DFT results

Crystal, Space group, Functional, Calculated band gap Eg [eV], measured
Tl3VSe4, I-43m, r²SCAN+rVV10, 1.77, -
monoclinic indium selenochloride, "P2₁/c, monoclinic", HSE06+D3, 2.95, -
SnSb2Te3, P-3m1, HSE06, 0.00, -
orthorhombic FeCoNi₃, "Cmcm, orthorhombic", r2SCAN, 0.00, -
tetragonal lanthanum silver oxysulfide, "P4/nmm, tetragonal", HSE06, 2.38, -
rhombohedral ordered MgSe₀.₅S₀.₅, "R3̄m, rhombohedral", r²SCANh, 3.21, -
calcium metagermanate perovskite, "Pnma, orthorhombic", r2SCAN, 2.85, -
tetragonal Zr₂Au, "I4/mmm, tetragonal", r2SCAN, 0.00, -
cubic BaSrZnWO₆, "F4̄3m, cubic", HSE06, 4.59, "BaSrZnWO6 (Fm-3m): band gap 3.5 eV (powder, 295 K, diffuse reflectance)"
tetragonal In₂TeSe₄, "I4/m, tetragonal", HSE06, 2.05, -
trigonal GeSb₄Se₄, "P3̄m1, trigonal", r²SCANh, 0.31, -
AgZn2BO4, I-42m, DD-r²SCANH with spin-orbit coupling, 2.97, -